cubic chromium ditelluride (Pa-3) was studied in TM, where its magnetic moment equals 0.78 μ_B/atom. When CrTe2 (P-3m1) is measured, the saturation moment per atom is 0.5667 μB.
Within HSE06 hybrid DFT, Ni3PdAg (C2/c) (remark: doubtful: the cell isn't fully relaxed) is found to have a magnetic moment of 0.59 μ_B/atom.
triclinic MoN<sub>2</sub>F<sub>4</sub> (P-1) was studied in HSE06 hybrid DFT, where its magnetic moment equals 0.29 μ_B/atom.
Heusler Co<sub>2</sub>FeGe (Fm-3m) (uniaxial [110] strain of -1.2%) was studied in HSE06 hybrid DFT, where its magnetic moment equals 1.50 μ_B/atom. Experiment gives unstrained Co2FeGe (full-Heusler, Fm-3m) a saturation moment per atom of 1.435 μB.
Within r2SCAN+rVV10, tetragonal Pt<sub>2</sub>Co<sub>5</sub>Mn (I4/mmm) is found to have a magnetic moment of 1.77 μ_B/atom.
tetragonal Ir<sub>3</sub>Fe (P4/mmm) (+1.5% (001) biaxial strain) was studied in PBEsol+SOC, where its magnetic moment equals 0.00 μ_B/atom.
Within r2SCAN+D3(BJ), hexagonal Cd<sub>3</sub>Ti<sub>4</sub> (P6/mmm) (remark: doubtful) is found to have a magnetic moment of 0.03 μ_B/atom.
rhombohedral Ni<sub>4</sub>Pd<sub>3</sub>Cu (R-3m) was studied in r2SCAN meta-GGA, where its magnetic moment equals 0.50 μ_B/atom.
cubic CuKCs<sub>2</sub>F<sub>6</sub> (Fm-3m) (biaxially strained by -2.4% in the (111) plane, cell otherwise fixed) was studied in AK13, where its magnetic moment equals 0.20 μ_B/atom.
monoclinic Ni<sub>10</sub>PtFe (C2/m) was studied in DFT-LDA, where its magnetic moment equals 0.76 μ_B/atom.
tetragonal AuCuBa<sub>2</sub>O<sub>4</sub> (P4/mmm) was studied in HSE06 hybrid DFT, where its magnetic moment equals 0.00 μ_B/atom.
Within DFT (PBEsol), rhombohedral FeInB<sub>2</sub>O<sub>6</sub> (R-3) (+2% axial strain along [11-20] at fixed cross-section) (remark: not the ground state) is found to have a magnetic moment of 0.50 μ_B/atom.
Within optPBE-vdW, ZrNb2MoS8 (P3m1) is found to have a magnetic moment of 0.00 μ_B/atom.
tetragonal NiPd<sub>5</sub> (P4/mmm) was studied in r2SCAN meta-GGA, where its magnetic moment equals 0.43 μ_B/atom.
Within r2SCAN-L, CrIn2SbO8 (Cmmm) is found to have a magnetic moment of 0.08 μ_B/atom.
Within PBEsol+SOC, monoclinic Ni<sub>4</sub>PdCo (P2/m) is found to have a magnetic moment of 0.78 μ_B/atom.